{"formula": "Sb4As3I3", "sg": "C2/m, monoclinic", "case": "+2% biaxial (001) strain at constant perpendicular cell length", "xc": "PBE+D3(BJ)", "mean distance to the nearest neighbour [Å]": 2.826, "shortest distance from Sb to its first shell of neighbours [Å]": 2.832, "longest distance from Sb to its first shell of neighbours [Å]": 3.727}
{"formula": "ordered In0.5Ga0.5S", "sg": "P-3m1, trigonal", "xc": "PBE+D3", "volume [Å³ per atom]": 24.4}
{"formula": "TiSiO4", "sg": "P21, monoclinic", "case": "using the GeSiO4 cell parameters", "xc": "DFT (PBE)", "calculated band gap [eV]": 3.93}
{"formula": "ordered Mg0.5Hg0.5Se", "sg": "P3m1, trigonal", "case": "uniaxial [1-100] strain of -2.25%, laterally clamped", "xc": "DFT (PBEsol)", "mean distance to the nearest neighbour [Å]": 2.579, "shortest distance from Se to its first shell of neighbours [Å]": 2.557, "longest distance from Se to its first shell of neighbours [Å]": 2.640}
{"formula": "LaOCl", "sg": "P4/nmm", "xc": "DFT (PBEsol)", "static permittivity": 15.5, "measured": "LaOCl (P4/nmm): static permittivity 10.8 (nanostructure, along c)"}
{"formula": "BaCu2S2", "sg": "I4/mmm, tetragonal", "xc": "r2SCAN meta-GGA", "energy of formation [eV per atom]": -1.13}
{"formula": "ordered MgTi0.5Hf0.5O3", "sg": "R3, rhombohedral", "xc": "PBEsol0", "calculated smallest direct gap [eV]": 6.323}
{"formula": "Al4AsN3", "sg": "P-43m, cubic", "xc": "DFT (PBEsol)", "density [g/cm³]": 3.584, "mean distance to the nearest neighbour [Å]": 2.010, "lattice constant a [Å]": 4.706, "mean distance from the Al site to its 4 nearest neighbours [Å]": 2.046}
{"formula": "FeCl3", "case": "2D form", "xc": "DFT (PBE)", "ionization potential [eV]": 7.30}
{"formula": "ordered GeTe0.5Se0.5", "sg": "Pmc21, orthorhombic", "case": "+2.4% biaxial (001) strain at constant perpendicular cell length", "xc": "rVV10", "remark": "without LO-TO splitting", "top optical phonon [cm⁻¹]": 198}
{"formula": "AgNO2", "sg": "Imm2", "xc": "r²SCAN+D3(BJ)", "volume [Å³ per atom]": 13.0, "measured": "volume 14.10 Å³/atom (diffraction)"}
{"formula": "ScBiAl2O6", "sg": "P-3m1, trigonal", "xc": "mBJ", "hole mass (harmonic mean over directions) [m_e]": 1.753}
{"formula": "H4NF", "sg": "P63mc", "xc": "DFT-LDA", "lowest optical phonon at the zone centre (negative if imaginary) [cm⁻¹]": 57.73, "mean electronic relative permittivity": 1.843, "long-wavelength refractive index (mean over directions)": 1.358, "birefringence (extraordinary less ordinary index)": 0.002, "measured": "refractive index 1.312 (solid, long-wavelength limit, n infinity)"}
{"formula": "Ti2AuCuSi4", "sg": "P-4m2, tetragonal", "case": "pressure: 5 GPa", "xc": "DFT (PBEsol)", "volume [Å³ per atom]": 13.7}
{"formula": "In3NPAs", "sg": "P3m1, trigonal", "xc": "DFT (PBEsol)", "volume [Å³ per atom]": 22.7}
{"formula": "dolomite CaMgC2O6", "sg": "R-3, rhombohedral", "xc": "DFT (PBEsol)", "volume [Å³ per atom]": 10.6, "measured": "volume 10.67 Å³/atom (diffraction)"}
{"formula": "AuPb2Sn2", "sg": "Ccc2, orthorhombic", "xc": "r2SCAN meta-GGA", "longest distance from Au to its first shell of neighbours [Å]": 3.022}
{"formula": "Ga3AlN4", "sg": "P-43m", "case": "+0.5% uniaxial strain along [111]", "xc": "HSE06@PBE", "calculated band gap [eV]": 3.36, "measured": "Al0.25Ga0.75N (alloy): optical gap 4.2 eV (film, nanostructure, 10 K, approximate absorption edge, waveguide layer in GaN quantum dot heterostructure, photoluminescence excitation)"}
{"formula": "HfVO4", "sg": "Pc", "case": "-0.75% biaxial strain in the (010) plane", "xc": "DFT (PBEsol)", "density of states within about 0.4 eV of the Fermi level [states/eV per atom]": 0.348, "spin polarisation near the Fermi level [%]": 97.26, "largest spin moment on one atom [μB]": 0.747, "energy relative to the unstrained cell [meV/atom]": 1.192, "mean in-plane stress, positive in tension [GPa]": -2.481}
{"formula": "WMoN2", "sg": "Pmm2", "case": "+2% uniaxial strain along [100], other dimensions held", "xc": "r2SCAN meta-GGA", "remark": "doubtful: the average over energy may be far from the value at the Fermi level itself, and can even change the other way", "density of states within about 0.2 eV of the Fermi level [states/eV per atom]": 0.529}
{"formula": "MoZr2N3", "sg": "P-3m1", "xc": "PET-MAD-S 1.6 (machine-learned potential)", "volume [Å³ per atom]": 11.5}
{"formula": "Zn3SSeTe", "sg": "P3m1", "xc": "revPBE", "remark": "doubtful: it includes the strain energy of another functional's geometry", "energy of formation [eV per atom]": -0.58}
{"formula": "ordered Hf0.5Zr0.5TiMoN3", "sg": "Pm, monoclinic", "case": "(001) biaxial strain, ε = +1%", "xc": "PET-OMAD-S (machine-learned potential)", "volume [Å³ per atom]": 10.4}
{"formula": "RbFeTlF6", "sg": "Imma, orthorhombic", "xc": "PBE+U", "calculated gap between filled and empty bands at the mesh's k-points, which can be wider than the band gap (0 if under 0.1 eV) [eV]": 0.00}